DFT results

HSE06+D3(BJ) predicts that orthorhombic SeO₂ (selenium dioxide) (Aea2) has a minimum optical phonon frequency ω_min at the Γ point (imaginary modes negative) of -30.79 cm^-1.
PBEsol predicts that orthorhombic ZrSi₂C₃ (Imm2) has a cell volume per atom of 12.0 Å3/atom.
r2SCAN gives BaLa3Al8 (P3m1) a cell volume per atom of 23.2 Å3/atom.
LDA gives Sr2GeSe4 (Ama2) (-2.25% biaxial strain in the (001) plane, other dimensions held) a calculated band gap of 1.60 eV. As measured, unstrained Sr2GeSe4 (Ama2) has a band gap of 2.0 eV (optical).